Computed values

Task: estimate the LAK result for Cl1 Cs1 I2 Sn1 (Pmmm) (under uniaxial strain of -1.5% in the [010] direction).
Answer: mean electron mass 0.87 m_e

Task: estimate the LDA result for Hf1 O8 Si3 (P2) (under biaxial strain of -1.5% in the (001) plane).
Answer: mean electron mass 0.87 m_e

Q: What does r²SCAN give for cubic Rb2KCrF6 (using the Rb2AgCrF6 cell parameters)?
A: The largest spin moment on one atom is 2.848 μB.

Q: What does PET-OMat-S (machine-learned potential) give for N3 Ta1 V2 (I4/mmm)?
A: The volume is 10 Å³/atom.

Q: What does PET-MAD-S 1.6 (machine-learned potential) give for wurtzite AlN (P63mc)?
A: The lowest optical phonon at the zone centre (negative if imaginary) is 248.6 cm⁻¹.

Task: estimate the GGA-PBEsol result for Au (I4/mmm).
Answer: volume 17 Å³/atom
As measured, Au (Fm-3m) has a volume of 16.96 Å³/atom (diffraction).

Q: What does PET-OMat-S (machine-learned potential) give for Co2 Nb1 Rh1 (P4/mmm)?
A: The lowest optical phonon at the zone centre (negative if imaginary) is 153.8 cm⁻¹.

Task: estimate the rev-vdW-DF2 result for ordered Sn0.5Ge0.5Se (Pmn21) (remark: doubtful).
Answer: mean electron mass 0.23 m_e

Task: estimate the GGA-PBEsol result for Mn4Fe4CO (Pmmm).
Answer: density of states within about 0.2 eV of the Fermi level 1.155 states/eV per atom, spin polarisation near the Fermi level -8.33 % and largest spin moment on one atom 2.904 μB

Q: What does GGA-PBEsol give for Sb2 Sr1 V1 (I4/mmm) (remark: not the ground state)?
A: The density of states within about 0.2 eV of the Fermi level is 0.647 states/eV per atom, the spin polarisation near the Fermi level is -17.61 % and the largest spin moment on one atom is 0.441 μB.

Task: estimate the GGA-PBEsol result for ordered Ge1.5Si1.5N4 (P-6) (under biaxial strain of -1.5% in the (0001) plane).
Answer: lattice constant a 7.716 Å, lattice constant c 3.015 Å, density 4.425 g/cm³, mean distance to the nearest neighbour 1.753 Å, shortest distance from Si to its first shell of neighbours 1.718 Å and longest distance from Si to its first shell of neighbours 1.750 Å

Q: What does PBE+U give for B2 Gd1 Rh1 (Pnma)?
A: The lattice constant a is 6.026 Å, the lattice constant b is 5.399 Å and the lattice constant c is 6.367 Å.

Task: estimate the GGA-PBEsol result for N8 Si5 Zr1 (Pm).
Answer: mean electron mass 1.08 m_e

Q: What does GGA-PBEsol give for Si4CGe3 (Amm2) (-1.5% uniaxial strain along [100])?
A: The density of states within about 0.2 eV of the Fermi level is 0.133 states/eV per atom.

Q: What does Tersoff (force field) give for ordered Ge0.125Si0.875 (P-43m) (under uniaxial strain of -1% in the [111] direction)?
A: The lowest optical phonon at the zone centre (negative if imaginary) is 202.9 cm⁻¹.

Q: What does GGA-PBE give for ordered Ca0.5Sr0.5TiO3 (Fm-3m) (remark: doubtful: it includes the strain energy of another functional's geometry)?
A: The energy of formation is -3.1 eV/atom.

Q: What does PBEsol+D3 give for 2H-SnS2 (P-3m1) (+1% uniaxial strain along [1-100])?
A: The lowest optical phonon at the zone centre (negative if imaginary) is 207.2 cm⁻¹.

Task: estimate the GGA-PBE result for Ga1 In1 N3 Sc1 (P3m1) (under biaxial strain of -2.4% in the (10-10) plane).
Answer: energy relative to the unstrained cell 15.27 meV/atom and mean in-plane stress, positive in tension -9.262 GPa

Q: What does PBE+U give for As2 Fe1 O10 Ti2 (P21/c)?
A: The largest spin moment on one atom is 3.750 μB.

Q: What does GGA-PBEsol give for ordered FeSn0.5Si0.5 (P-6m2) (at p = 6 GPa)?
A: The net moment is 0.5 μB/atom.

Q: What does SevenNet-0 (machine-learned potential) give for As1 B6 Sb5 (P3m1)?
A: The elastic constant C44 is 38.82 GPa, the Poisson's ratio (Hill average) is 0.335, the Vickers hardness (empirical estimate) is 6.643 GPa, the longitudinal speed of sound in a polycrystal is 5.497 km/s, the transverse speed of sound in a polycrystal is 2.736 km/s and the elastic Debye temperature is 351.2 K.

Q: What does PET-OMat-S (machine-learned potential) give for Co1 Hf1 Ni1 Si2 (I-4m2) (under uniaxial strain of -1% in the [110] direction)?
A: The energy relative to the unstrained cell is 0.914 meV/atom and the uniaxial stress, positive in tension is -2.284 GPa.

Q: What does RPBE+D3 give for Al1 Ga5 N6 (P-6m2) (remark: doubtful: it includes the strain energy of another functional's geometry)?
A: The energy of formation is 0.0 eV/atom.

Task: estimate the r2SCAN+rVV10 result for ordered Mg0.5Zn0.5HfO3 (R3) (remark: doubtful).
Answer: hole mass (harmonic mean over directions) 2.247 m_e